crystal, symmetry, system, lab value, functional, result
cubic V₆CoNi, "Pm3̄, No. 200", [001] axis strained uniaxially by +1%, -, PBEsol, volumetric mass density 7.182 g/cm^3; mean NN distance 2.362 Å; shortest Ni–X distance (X in the first shell) 2.569 Å; longest Ni bond length in the first coordination shell 2.592 Å; mean strain normal to the load axis -0.229 %
trigonal Ti₂HfCN₂, "P3m1, No. 156", (0001)-plane biaxial strain: +2%, -, PBE, out-of-plane strain ε⊥ for the (0001) orientation -1.272 %
Si, C2/m, "+3.6% uniaxial strain along [100], other dimensions held", unstrained Si (phase not stated): hole mass = 0.16 m_e (smallest effective mass), optB88-vdW, direction-averaged hole mass mh (harmonic mean) 0.256 m0
hexagonal TiAl, "P6̄m2, No. 187", -, "TiAl (phase not stated): band gap = 0 eV (metallic, no gap)", PBE, theoretical energy band gap 0.00 eV
trigonal Mg₆S₄TeSe, "P3, No. 143", (0001)-plane biaxial strain: -3.6%, -, PBEsol, a-axis lattice constant 6.919 Å; unit-cell parameter c 6.865 Å; volumetric mass density 2.804 g/cm^3; mean NN distance 2.453 Å; shortest Te–X distance (X in the first shell) 2.704 Å; longest Te bond length in the first coordination shell 2.775 Å
hP12-WB₂, "P6₃/mmc, No. 194", (101̄0)-plane biaxial strain: -0.8%, unstrained WB2 (P63/mmc): volume = 8.91 Å³/atom (diffraction), PET-OMat-S (machine-learned potential), volume 9.1 Å3/atom
TaMoN2, Pmm2, on the lattice of TaNbN2, -, r2SCAN, electronic density of states near the Fermi level (within about 0.2 eV) 0.403 states/eV per atom; avg. Fermi velocity vF 4.264 10⁵ m/s
trigonal YLuO₃, "P3m1, No. 156", (0001)-plane biaxial strain: -1%, -, SCAN, theoretical Eg (direct) 4.724 eV